Simulation summary

Zn<sub>6</sub>Ca<sub>2</sub>SiGe in Amm2 by PBEsol => average volume per atom 17.7 Å^3/atom
Li2ZnGeO4 in I-42m by HSE06 => average volume per atom 10.8 Å^3/atom
CaH<sub>2</sub> in Fm-3m by HSE06 => average volume per atom 13.3 Å^3/atom [experimental value: CaH2 (Pnma): volume 12.23 Å³/atom (293 K, diffraction)]
ZrTi3Se12 in Cm, +1% uniaxial strain along [100] by rev-vdW-DF2 => average volume per atom 22.0 Å^3/atom
CuAu-ordered AlCuS<sub>2</sub> by r2SCAN+rVV10 => average volume per atom 18.1 Å^3/atom [experimental value: AlCuS2 (I-42d): volume 18.57 Å³/atom (diffraction)]
Mn5Si3-type Y<sub>5</sub>Si<sub>3</sub> by SevenNet-0 (machine-learned potential) => average volume per atom 24.7 Å^3/atom
NiBiO<sub>3</sub> in R3c, uniaxial [0001] strain of +1% by PBEsol => average volume per atom 11.2 Å^3/atom
InZr<sub>2</sub>N in P6<sub>3</sub>/mmc by PBEsol => average volume per atom 17.1 Å^3/atom
Zn<sub>3</sub>MgSr<sub>4</sub>Ge<sub>4</sub> in Imm2 by AM05 => average volume per atom 24.7 Å^3/atom
Ga<sub>4</sub>Te<sub>2</sub>SeS in Pm, uniaxial [010] strain of +1% by HSE06+D3 => average volume per atom 27.4 Å^3/atom
Au<sub>4</sub>BaSb<sub>2</sub> in R-3m by r2SCAN => average volume per atom 24.7 Å^3/atom
PbCu<sub>6</sub>O<sub>8</sub> in Fm-3m, 6 GPa by MACE-MPA-0 (machine-learned potential) => average volume per atom 13.2 Å^3/atom
RuMnLaP<sub>2</sub> in F222 by PBEsol => average volume per atom 16.2 Å^3/atom
AsSeI in C2/m by MACE-MPA-0+D3(BJ) (machine-learned potential) => average volume per atom 29.4 Å^3/atom [experimental value: AsSeI (P21/c): volume 30.09 Å³/atom (diffraction)]
Co8P8Te5Se3 in P1, -1% biaxial strain in the (001) plane by PET-OMAD-S (machine-learned potential) => average volume per atom 15.4 Å^3/atom
Tl<sub>3</sub>Fe in P4<sub>2</sub>/mnm by r2SCAN => average volume per atom 25.0 Å^3/atom
IrCo2AgAl4 in C2/m, R-3m order by MACE-MPA-0 (machine-learned potential) => average volume per atom 13.3 Å^3/atom
Ti2AlC MAX phase in P63/mmc, +2% uniaxial strain along [0001] by r2SCAN => average volume per atom 14.1 Å^3/atom
MoSeTe in Cm, -1% biaxial strain parallel to (100) by LDA => average volume per atom 22.0 Å^3/atom
B1 TiO by GFN1-xTB (tight binding) => average volume per atom 10.2 Å^3/atom [experimental value: volume 9.89 Å³/atom (diffraction)]
MgHgZn2Te4 in Amm2, -2% biaxial strain in the (010) plane by PBEsol => average volume per atom 30.0 Å^3/atom
HgMgSi<sub>2</sub>As<sub>4</sub> in Fmm2 by PET-OMAD-S (machine-learned potential) => average volume per atom 23.6 Å^3/atom
In<sub>3</sub>BP<sub>4</sub> in Imm2, -2.4% biaxial strain parallel to (001) by PET-MAD-S 1.6 (machine-learned potential) => average volume per atom 22.3 Å^3/atom
Zn<sub>4</sub>MgSe<sub>4</sub>Te in Imm2, -2.4% biaxial strain parallel to (001) by PBEsol => average volume per atom 23.7 Å^3/atom